| crystal | symmetry | system | functional | computed smallest direct gap [eV] | measured |
|---|---|---|---|---|---|
| rhombohedral NaLaSn2O6 | R3 | with the lattice vectors of NaLaTi2O6 | HSE06 hybrid DFT | 5.427 | - |
| orthorhombic SrYAgS3 | Cmcm | - | HSE06 hybrid DFT | 2.892 | - |
| hexagonal Ga2AlSb3 | P6_3mc | - | HSE06 hybrid DFT | 0.944 | - |
| orthorhombic Si2CN4 | Aea2 | - | GW (G0W0 from r²SCAN) | 6.858 | - |
| tetragonal ordered Mg0.5Cd0.5S | P-4m2 | biaxially strained by -1.2% in the (001) plane | HSE06 hybrid DFT | 3.013 | - |
| GaVO4 | I41/a | - | DFT (PBEsol) | 2.617 | - |
| tetragonal RbBr2 | I4/mmm | - | B1WC | 3.263 | - |
| cubic TiRhAs | F-43m | +2% strain applied along the [111] axis | evGW@r²SCAN | 1.797 | - |
| rhombohedral CaIn2SnO6 | R3 | 3 GPa | HSE06 hybrid DFT | 3.585 | - |
| tetragonal LaBi2O4Br | P4/mmm | - | DFT (PBEsol) | 1.623 | - |
| InAl2P2Sb | Imm2 | on the lattice of InAl2P2As | PBE0-1/3 | 1.932 | - |
| trigonal Ca2NH | P-3m1 | - | r2SCAN meta-GGA | 2.162 | - |
| rhombohedral S | - | - | HSE06+D3 | 3.514 | - |
| BaMg2As2 | Fddd | - | DFT-LDA | 0.807 | - |
| rhombohedral PbP2Te4 | R-3m | with the lattice vectors of PbAs2Te4 | MS-B86bl | 0.508 | - |
| triclinic Ag2GaBSSe3 | P1 | biaxially strained by -1% in the (001) plane | DD-RSH-CAM | 2.540 | - |
| BaSb2O4 | R-3m | - | optB88-vdW | 2.407 | - |
| trigonal Al2B6N5P3 | P3m1 | - | PBE0 | 2.639 | - |
| rhombohedral SrAlInSnO6 | R3 | biaxially strained by -2% in the (11-20) plane | RS-DDH | 5.894 | - |
| tetragonal InPO4 | I-4 | - | DFT (PBEsol) | 3.878 | - |
| tetragonal ordered ZnSn0.5Si0.5N2 | I-4 | - | LDA (VWN) | 1.603 | - |
| TlSiS3 | P-31m | - | DFT-LDA | 0.899 | - |
| TaNO | C2/m | -2.4% biaxial strain in the (001) plane, other dimensions held | DD-r²SCANH | 3.981 | unstrained TaNO (C2/m): smallest direct gap = 2.59 eV (powder, optical) |
| 3R-MoTe2 | R3m | +3% biaxial strain in the (0001) plane, other dimensions held | B3LYP | 1.706 | unstrained MoTe2 (P63/mmc): smallest direct gap = 1.03 eV (room-temperature photoluminescence) |